r2SCAN gives Nb₃WMo₃ (R3m) an E_f of 0.32 eV per atom.
optB88-vdW predicts that costibite cobalt antimony sulfide (-3% (100) biaxial strain, out-of-plane dimension fixed) has a strain energy of 30.03 meV/atom and a ⟨σ∥⟩ (tension positive) of -9.811 GPa.
revPBE predicts that Au₂Pb (Fd3̄m) has a volume of 22.9 A^3/atom. In the lab, it shows a volume of 20.75 Å³/atom (diffraction).
rev-vdW-DF2 predicts that a two-dimensional crystal of WAsBr (biaxial in-plane strain ε = +0.5%) has a work function φ of 4.50 eV.